First-principles data

CdIn₂SiO₆ [No. 146], under uniaxial strain of +1.5% in the [0001] direction | HSE06 | calculated band gap: 2.9 eV
BaPdO₃ [No. 186] | HSE06 | calculated band gap: 3.5 eV
La₂MoO₆ [No. 121], under 3 GPa | r2SCANh | calculated band gap: 4.7 eV [experiment: La2MoO6 (I-42m) at ambient pressure: band gap 3.65 eV (powder, absorption edge from reflection spectrum)]
Ba₂InP₂ [No. 36] | rMS-RPBEl | calculated band gap: 0.0 eV
Hf₃NbO₈ [No. 65] | HISS | calculated band gap: 0.0 eV
Ti₂VIr₂CoAl₂ [No. 115], ordered, space group P4̄m2, 33% unlike pairs | PBEsol+DMFT | calculated band gap: 0.0 eV
C₁₀H₁₀Cl₄N₂Pt [No. 12], under 3 GPa | TASK | calculated band gap: 1.2 eV
SrIn5O8 [F-43m] | vdW-DF-cx | calculated band gap: 0.0 eV